Simulation summary

With DFT (PBEsol), we obtain for CdB2O4 (Cccm, no. 66) a low-frequency dielectric constant of 11.2.
Calculations on antifluorite Li2O (+4.5% [001] uniaxial strain) with r²SCAN+D4 yield a low-frequency dielectric constant of 7.5. In the lab, Li2O (Fm-3m) shows a static permittivity of 8.06 (by infrared reflectivity, on a single crystal).
Calculations on chalcopyrite AgGaS2 (I-42d) (-1.5% uniaxial strain along [001]) with N12 yield a low-frequency dielectric constant of 9.3. In the lab, unstrained AgGaS2 (chalcopyrite, I-42d) shows a static permittivity of 8.37.
Calculations on ordered Cs0.5Rb0.5LiSe (P4mm, no. 99) with DFT (PBEsol) yield a low-frequency dielectric constant of 8.9.
With DFT (PBEsol), we obtain for Cu2Al2SSe3 (C2) (remark: doubtful) a low-frequency dielectric constant of 9.9.
Calculations on Ac4N2Se2O (Cm) with r2SCAN meta-GGA yield a low-frequency dielectric constant of 15.1.
With DFT (PBEsol), we obtain for Cs2AgAuTiS4 (C222, no. 21) a low-frequency dielectric constant of 9.8.
Calculations on NaPSe3 (C2/m, no. 12) with DFT (PBEsol) yield a low-frequency dielectric constant of 11.6.
With DFT (PBEsol), we obtain for InAl4Sb5 (Imm2) (remark: doubtful) a low-frequency dielectric constant of 14.3.
With DFT (PBEsol), we obtain for SrV2O6 (C2/m, no. 12) ((010) plane strained biaxially by +1.6%) a low-frequency dielectric constant of 21.4.
Calculations on CsBiTe2 (R-3m) with DFT (PBEsol) (remark: doubtful) yield a low-frequency dielectric constant of 28.2.
Calculations on Ca6HfS8 (Fm-3m, no. 225) with DFT (PBEsol) yield a low-frequency dielectric constant of 12.2.
Calculations on ordered Ca2AsBr0.5I0.5 (R-3m, no. 166) with r2SCAN meta-GGA yield a low-frequency dielectric constant of 12.2.
With DFT-LDA, we obtain for Mg2C (Fm-3m, no. 225) a low-frequency dielectric constant of 16.1.
With DFT (PBEsol), we obtain for BaAg2SiS4 (I-42m) a low-frequency dielectric constant of 11.0.
With r2SCAN meta-GGA, we obtain for chalcopyrite LiInS2 (I-42d) a low-frequency dielectric constant of 7.6.
Calculations on Na3H2F (I4/mmm, no. 139) with r²SCAN+D4 yield a low-frequency dielectric constant of 6.7.
With r2SCAN meta-GGA, we obtain for Be2HgSSe2 (Cmc21, no. 36) a low-frequency dielectric constant of 11.2.
With DFT (PBEsol), we obtain for Ca4Bi6O13 (Amm2, no. 38) a low-frequency dielectric constant of 24.5.
With DFT (PBEsol), we obtain for CaZn3O4 (Amm2) (remark: doubtful) a low-frequency dielectric constant of 9.4.
With DFT (PBEsol), we obtain for ZnYScSSe3 (P1) (on the lattice of ZnScInSSe3) a low-frequency dielectric constant of 9.9.
With r2SCAN meta-GGA, we obtain for La4Se3SF4 (Fmm2) a low-frequency dielectric constant of 17.9.
Calculations on Ag3SO4F (P-43m, no. 215) with r²SCAN+D4 yield a low-frequency dielectric constant of 8.4.
Calculations on ordered AlP0.25As0.5Sb0.25 (R3m, no. 160) with DFT (PBEsol) (remark: doubtful) yield a low-frequency dielectric constant of 12.0.
Calculations on RbMgInBr6 (P312) (on the lattice of RbCdInBr6) with r2SCAN meta-GGA yield a low-frequency dielectric constant of 6.4.
With DFT (PBEsol), we obtain for ordered Cd0.5Zn0.5Sn0.5Ge0.5S2 (Pm, no. 6) (remark: doubtful) a low-frequency dielectric constant of 22.6.
Calculations on Mg2PbGeN4 (Pmn21) (on the lattice of Mg2SnGeN4) with DFT (PBEsol) (remark: doubtful) yield a low-frequency dielectric constant of 11.3.
Calculations on Cd4BeS5 (I-4m2, no. 119) with DFT (PBEsol) (remark: doubtful) yield a low-frequency dielectric constant of 9.9.
With DFT (PBEsol), we obtain for BeCdSe2 (Cm) (-2.25% biaxial strain in the (010) plane) a low-frequency dielectric constant of 9.8.
With DFT (PBEsol), we obtain for CuNbO3 (C2/m) (+1.5% biaxial strain in the (100) plane) (remark: doubtful) a low-frequency dielectric constant of 18.2.
With r2SCAN meta-GGA, we obtain for CdBe7S5Se3 (P3m1) (+1% biaxial strain in the (0001) plane) a low-frequency dielectric constant of 7.9.
With DFT (PBEsol), we obtain for Mg2C3 (Pnnm, no. 58) ((001)-plane biaxial strain: -3.6%, cell clamped out of plane) a low-frequency dielectric constant of 9.7.